Computed values

In the lab, HgMn (Pm-3m) shows a volume of 18.38 Å³/atom (diffraction).
Task: estimate the GGA-PBE result for B2 HgMn (remark: not the ground state).
Answer: mean atomic volume 18.4 Å³ per atom

Q: What does r²SCAN give for WGeSi (space group I4mm, no. 107)?
A: The mean atomic volume is 14.2 Å³ per atom.

Q: What does GGA-PBE give for MnCoAs2 (space group Pmn2_1, no. 31) (under 8 GPa)?
A: The maximum distance from Co to its first-shell neighbors is 2.857 Å and the ΔV/V0 is -5.153 %.

Q: What does PET-OMat-S (machine-learned potential) give for CuCo3 (space group P4/mmm, no. 123)?
A: The wavenumber of the lowest-lying optical phonon at the Brillouin zone centre (negative if imaginary) is 140.1 cm-1.

Q: What does GGA-PBE give for ordered K0.5Li0.5TaO3 (space group R3, no. 146) (under 3 GPa) (remark: doubtful)?
A: The maximum distance from O to its first-shell neighbors is 2.122 Å.

Q: What does DFT-LDA give for SnPb2I6 (space group P3m1, no. 156) ((0001) biaxial strain, ε = +3%) (remark: doubtful)?
A: The orientationally averaged effective hole mass (harmonic average) is 1.745 m_e.

Task: estimate the GGA-PBEsol result for CaFeSi2O6 (space group C2/c).
Answer: theoretical energy gap 0.21 eV

Experiment gives FeSe (P4/nmm) a volume of 19.65 Å³/atom (293 K, diffraction).
Q: What does rev-vdW-DF2 give for FeSe (space group Fm-3m, no. 225) (remark: not the ground state)?
A: The mean atomic volume is 16.4 Å³ per atom.